tetragonal tantalum molybdenum nitride (TaMoN) (P4/nmm, No. 129)
functional: PBE
cell length a: 3.094 Å
unit-cell edge length c: 7.842 Å
ρ_calc: 12.87 g/cm^3
average nearest-neighbor distance: 2.194 Å
shortest center-to-vertex distance in the N coordination polyhedron: 2.185 Å
largest N–ligand distance in the first coordination shell: 2.271 Å
lab value: a = 3.081, c = 7.8 Å (diffraction)

orthorhombic Pd-Ni compound PdNi2 (Immm, No. 71)
functional: PBE
cell length a: 2.652 Å
unit-cell edge length b: 3.569 Å
unit-cell edge length c: 7.929 Å
ρ_calc: 9.906 g/cm^3
average nearest-neighbor distance: 2.549 Å
shortest center-to-vertex distance in the Pd coordination polyhedron: 2.587 Å

WAsI (Pm)
functional: r2SCAN+D3(BJ)
cell length a: 6.242 Å
unit-cell edge length b: 3.429 Å
unit-cell edge length c: 13.21 Å
ρ_calc: 9.064 g/cm^3
average nearest-neighbor distance: 2.635 Å
β angle of the conventional unit cell: 90.78 deg

Mo6PbS8 (R-3), +2.4% biaxial strain in the (0001) plane
functional: PBEsol
cell length a: 9.299 Å
unit-cell edge length c: 11.32 Å
ρ_calc: 6.109 g/cm^3
average nearest-neighbor distance: 2.424 Å
shortest center-to-vertex distance in the Mo coordination polyhedron: 2.374 Å
largest Mo–ligand distance in the first coordination shell: 2.726 Å
lab value: unstrained Mo6PbS8 (R-3): a = 9.198, c = 11.442 Å (diffraction); unstrained Mo6PbS8 (Chevrel, R-3): density 6.18 g/cm³